First-principles data

SnGa₆Pd₈Ge [R3], under biaxial strain of +1% in the (0001) plane, other dimensions fixed | r²SCAN | D(E) averaged from about 0.4 eV below to about 0.4 eV above E_F 0.208 states/eV per atom | strain energy 2.834 meV per atom | half-trace of the in-plane stress tensor (compression negative) 2.884 GPa
Zn₂Ag₂Pb₃P₄ [P3̄m1] | HSE06 | D(E) averaged from about 0.4 eV below to about 0.4 eV above E_F 0.106 states/eV per atom
Sn13C [I-4m2], at 2 GPa | r²SCAN | D(E) averaged from about 0.4 eV below to about 0.4 eV above E_F 0.174 states/eV per atom
Ge₃Si₂C [P3m1], pressure: 8 GPa | r²SCAN | D(E) averaged from about 0.4 eV below to about 0.4 eV above E_F 0.118 states/eV per atom
Hf2TaCo9 [R-3m] | rMS-RPBEl | D(E) averaged from about 0.4 eV below to about 0.4 eV above E_F 1.321 states/eV per atom
Al₄NiCo₅Ti₂ [I4/mmm] | r²SCAN | D(E) averaged from about 0.4 eV below to about 0.4 eV above E_F 0.671 states/eV per atom
C14 Cr₂Ti [P6₃/mmc], pressure: 3 GPa | HSE06 | D(E) averaged from about 0.4 eV below to about 0.4 eV above E_F 0.431 states/eV per atom
Sn₉C₇ [P3m1] | HSE06 | D(E) averaged from about 0.4 eV below to about 0.4 eV above E_F 0.204 states/eV per atom
FeCo2Ir2ZnGa2 [P4mm] | PBEsol | D(E) averaged from about 0.4 eV below to about 0.4 eV above E_F 0.470 states/eV per atom | spin polarization P close to the Fermi level -9.79 % | max. atomic spin moment m_s 2.856 μ_B
Co₆FeMn [Cmmm] | PBEsol (remark: doubtful) | D(E) averaged from about 0.4 eV below to about 0.4 eV above E_F 1.435 states/eV per atom | spin polarization P close to the Fermi level -21.98 % | max. atomic spin moment m_s 1.873 μ_B
Ti₂ZrMoO₈ [P422] | PBEsol | D(E) averaged from about 0.4 eV below to about 0.4 eV above E_F 0.238 states/eV per atom | spin polarization P close to the Fermi level 43.14 % | max. atomic spin moment m_s 1.509 μ_B
Ca3TiAl2O9 [P-3m1] | r²SCAN | D(E) averaged from about 0.4 eV below to about 0.4 eV above E_F 0.449 states/eV per atom
Nb₄Ti₂ZrHfGe₄ [Amm2], pressure: 16 GPa | HSE06 | D(E) averaged from about 0.4 eV below to about 0.4 eV above E_F 0.362 states/eV per atom
LaMnAl6 [P4/mmm], spins ferromagnetic | PBEsol+SOC | D(E) averaged from about 0.4 eV below to about 0.4 eV above E_F 0.517 states/eV per atom | max. atomic spin moment m_s 2.484 μ_B | magnitude of the largest atomic orbital magnetic moment 0.025 μ_B
chromium mononitride [I4/mmm] | r²SCAN | D(E) averaged from about 0.4 eV below to about 0.4 eV above E_F 0.139 states/eV per atom | Voigt–Reuss–Hill shear modulus 192.6 GPa | polycrystalline Young's modulus (Hill) 469.9 GPa | max. atomic spin moment m_s 2.656 μ_B | Hill-averaged Poisson ratio 0.220 | longitudinal wave speed c_L in a polycrystal 9.383 km s⁻¹ [lab value: CrN (B1-NaCl, Fm-3m): Young's modulus 400 GPa; CrN (Fm-3m): Poisson's ratio 0.22 (film); CrN (orthorhombic antiferromagnetic, Pnma): ordered moment 2.36 μB (for Cr, neutron diffraction)]
RhNiMnTa [I4̄m2] | HSE06 (remark: doubtful: it relaxed to a cell whose proportions differ from the given one's by over 8%) | D(E) averaged from about 0.4 eV below to about 0.4 eV above E_F 0.344 states/eV per atom | max. atomic spin moment m_s 4.257 μ_B
Ru₃PdCo₁₂ [P6̄m2] | LDA | D(E) averaged from about 0.4 eV below to about 0.4 eV above E_F 1.266 states/eV per atom | spin polarization P close to the Fermi level -6.02 % | max. atomic spin moment m_s 1.537 μ_B
Pb₂Co [Fddd] | PBEsol | D(E) averaged from about 0.4 eV below to about 0.4 eV above E_F 0.924 states/eV per atom | spin polarization P close to the Fermi level -11.84 % | max. atomic spin moment m_s 0.312 μ_B
USb2 [P4/nmm], +0.5% uniaxial strain along [100] | r²SCAN (remark: doubtful: the cells may be in different spin or electronic states, so their differences needn't come from the stated change) | D(E) averaged from about 0.4 eV below to about 0.4 eV above E_F 1.373 states/eV per atom | max. atomic spin moment m_s 2.111 μ_B [lab value: unstrained USb2 (P4/nmm): ordered moment 1.88 μB (for U)]
Fe₃LaGe₂ [P6₃/mmc], spin polarisation off | PBEsol | D(E) averaged from about 0.4 eV below to about 0.4 eV above E_F 1.454 states/eV per atom | energy relative to the ferromagnetically initialized state 291.7 meV per Fe atom
Fe14CoCd [Cmmm], +1.2% biaxial strain in the (001) plane | r²SCAN | D(E) averaged from about 0.4 eV below to about 0.4 eV above E_F 0.624 states/eV per atom | spin polarization P close to the Fermi level -58.98 % | max. atomic spin moment m_s 2.807 μ_B | half-trace of the in-plane stress tensor (compression negative) 3.566 GPa
LaMnGe [Pmmn], spins up-up-down-down | LDA | D(E) averaged from about 0.4 eV below to about 0.4 eV above E_F 1.015 states/eV per atom | max. atomic spin moment m_s 2.093 μ_B [lab value: LaMnGe (P4/nmm): ordered moment 3.58 μB (for Mn, 2 K, neutron powder diffraction)]
Pd₉ScMg₂ [R3̄m] | MS1 | D(E) averaged from about 0.4 eV below to about 0.4 eV above E_F 0.626 states/eV per atom
Pt₃ZrSe₆Te₂ [P3m1] | r2SCAN+D3(BJ) | D(E) averaged from about 0.4 eV below to about 0.4 eV above E_F 0.274 states/eV per atom
InNi₅ [Cmmm], spin polarisation off | r2SCAN-L | D(E) averaged from about 0.4 eV below to about 0.4 eV above E_F 1.595 states/eV per atom
SnAlFe₁₄ [Cmmm] | GAM | D(E) averaged from about 0.4 eV below to about 0.4 eV above E_F 0.741 states/eV per atom | spin polarization P close to the Fermi level -51.48 % | max. atomic spin moment m_s 2.697 μ_B
tantalum digermanide [Pnma] | r²SCAN | D(E) averaged from about 0.4 eV below to about 0.4 eV above E_F 0.431 states/eV per atom
FeIr3 [Pm-3m] | r²SCAN | D(E) averaged from about 0.4 eV below to about 0.4 eV above E_F 0.903 states/eV per atom | max. atomic spin moment m_s 3.092 μ_B
PdCoIr₂Si₂ [P3m1] | vdW-DF-C09 | D(E) averaged from about 0.4 eV below to about 0.4 eV above E_F 0.680 states/eV per atom | spin polarization P close to the Fermi level -27.31 % | max. atomic spin moment m_s 1.121 μ_B
FeTa₅ [Cmmm], ferromagnetic (110) planes stacked antiferromagnetically | PBEsol | D(E) averaged from about 0.4 eV below to about 0.4 eV above E_F 0.939 states/eV per atom | max. atomic spin moment m_s 0.388 μ_B | energy relative to the ferromagnetically initialized state -8.92 meV per Fe atom
Sn₄Nb [I4̄2m], in the VSn₄ lattice | PBEsol | D(E) averaged from about 0.4 eV below to about 0.4 eV above E_F 0.631 states/eV per atom
BiPd₅ [Cmme], uniaxially strained by +0.75% along [100] | r2SCAN+SOC | D(E) averaged from about 0.4 eV below to about 0.4 eV above E_F 0.704 states/eV per atom